Simulation summary

| Compound | Space group | Case | Method | Volume [Å^3/atom] | observed |
|---|---|---|---|---|---|
| RhPdIn2 | P4/mmm | started as P4/mmm (form 1) | PET-OMat-S (machine-learned potential) | 17.5 | - |
| C$_{14}$H$_8$Se$_2$ | No. 61 | P = 1 GPa | r2SCAN+rVV10 | 10.5 | C14H8Se2 (Pbca) at ambient pressure: volume = 11.95 Å³/atom (293 K, diffraction) |